DFT results

Ti3TaN4 (R-3m); DFT-r2SCAN; density 8.08 g/cc; energy of cohesion 6.86 eV atom⁻¹; total density of states (TDOS) at E_F 0.416 per eV per atom
Ca2NiRu2 (R-3m); DFT-PBEsol; density 4.51 g/cc; formation energy ΔE_cp relative to the most competing phases 237 meV/atom; total density of states (TDOS) at E_F 0.81 per eV per atom
RbB₄CN₃ (C2/c), neutral N monovacancy (V(N)), N-rich chemical potentials; DFT-r2SCAN; defect formation enthalpy ΔH_f 6.94 eV
tetragonal LaC2 (I4/mmm); r2SCAN+rVV10; atomic volume 16.9 Å3/atom [observed: volume = 16.95 Å³/atom (diffraction)]
IrRu₁₅Si₁₆ (Fm3̄m); a learned potential, quasi-harmonic to first order, on a structure that the potential relaxed and DFT didn't; average linear thermal expansion coefficient at room temperature (machine-learning potential) 8.0 ×10⁻⁶ K⁻¹; MLIP-predicted mean CLTE, 300 K to 1000 K 8.8 ×10⁻⁶ K⁻¹; thermodynamic Grüneisen parameter at room temperature computed with a machine-learned interatomic potential 2.23; constant-volume temperature derivative of pressure at room temperature from a machine-learned force field 6.55 MPa/K; linear thermal expansion coefficient along the a axis at room temperature from a machine-learning potential 8.0 ×10⁻⁶ K⁻¹; α_b (300 K, MLIP) 8.0 ×10⁻⁶ K⁻¹
Zn₄Ba₄Ge₁₉ (I4̄3m); DFT-r2SCAN; modulus of elasticity in shear 46 GPa; tensile modulus 110 GPa [observed: Zn4Ba4Ge19 (Pm-3n): Young's modulus = 100 GPa (298 K, resonant ultrasound spectroscopy)]
spinel zinc ferrite (Fd3̄m); DFT-HSE06; atomic volume 10.8 Å3/atom [observed: volume = 10.74 Å³/atom (diffraction)]
CdSrB₈O₁₄ (Pm); DFT-HSE06; theoretical band gap E_g 5.24 eV